DFT results

Calculations on the (11-20) surface plane of InN (indium mononitride) (film thickness 10.6 Å) with PBEsol yield a mean nearest-neighbour distance of 2.112 angstrom, a film thickness t from the outermost nuclear positions of 8.917 angstrom and a shortest interatomic distance of 2.057 angstrom. Calculations on orthorhombic Ni2GeSi [Pmm2] with PBEsol yield a V/N of 12.1 Å3/atom. With PBE, we obtain for a Bi substitutional on Te (BiTe) in monoclinic Rb2NiTe2 [C2/m] (on 1 of 14 sublattice sites) a M_tot per cell of 1 μ_B and a largest on-site spin moment of 0.263 μ_B. With HSE06@PBE, we obtain for a 2D sheet of hexagonal SnO2 (tin(IV) oxide) [P63mc] (2-layer) a computed VBM–CBM gap of 3.95 eV. In the lab, bulk SnO2 (rutile, P42/mnm) shows a band gap of 3.5 eV. With PBE, we obtain for a Cl substitutional on O (ClO) (next to 1 Ge and 2 Si) in orthorhombic GeSiO4 [Cmmm] (on 1 of 16 sublattice sites) (remark: doubtful: the moment doesn't fit the electron count, so bands are partly filled on this k-mesh) a computed widest band gap in the vicinity of the Fermi level of 1.731 eV and a computed ε(lowest unoccupied) − ε(highest occupied) of 0.000 eV. Calculations on AlGa3PSb3 [Pm] with PBEsol yield an incompressibility of 57 GPa. Calculations on a neutral vacant Pd site (VPd) in C15 CaPd2 (cell size N_atoms = 24) with PBEsol yield a density of states within about 0.4 eV of the Fermi energy of 0.493 states/eV per atom. With PBE+D3, we obtain for the (11-20) surface plane of rhombohedral Ga2NAs [R3m] (film thickness 7.3 Å) a computed smallest valence-to-conduction band gap at the same k-point of 0.594 eV. Calculations on hexagonal tungstia [P6/mmm] with PBEsol yield a V/N of 15.0 Å3/atom. As measured, WO3 (P6/mmm) has a volume of 14.99 Å³/atom (diffraction). Calculations on a Pt substitutional on Cu (PtCu) in theta-CuGa2 (12.5% Pt doping, -0.75% biaxial strain in the (001) plane) with PBEsol yield a lattice parameter a of 2.788 angstrom, a lattice parameter c of 5.833 angstrom, a ⟨d⟩ from the doped site to its 12 NNs of 2.684 angstrom and a change in cell volume per atom of 0.788 %. Calculations on a neutral vacant Re site (VRe) in hexagonal rhenium diboride [P63/mmc] (supercell size: 24 atoms, chemical potential limit: Re-rich) with PBEsol yield an E_form of 6.06 eV. With MACE-MPA-0 (machine-learned potential), we obtain for FeNiZnSn [P4mm] (remark: doubtful: it relaxed to a cell whose proportions differ from the given one's by over 8%) a frequency of the lowest Γ-point optical mode (negative values denote imaginary frequencies) of 114.7 cm-1. With HSE06@PBE, we obtain for 3R-moly disulfide a computed VBM–CBM gap of 1.25 eV. Calculations on the (11-20) surface plane of rhombohedral MgCd3S2Te2 [R3m] (film thickness 6.5 Å) with PBE yield an E_vac − E_CBM of 3.61 eV. Calculations on a Ge substitutional on Ga (Ge_Ga) (4-fold site) in trigonal GaVC2 [P3m1] (on 1 of 8 sublattice sites) with r²SCAN yield a density of states within about 0.4 eV of the Fermi energy of 0.342 states/eV per atom. With r²SCAN, we obtain for monoclinic SiAsPO7 [P21] (remark: doubtful: it includes the strain energy of another functional's geometry) a mixing energy relative to SiP2O7 and SiAs2O7 in the P21/c structure of 6.304 meV atom⁻¹.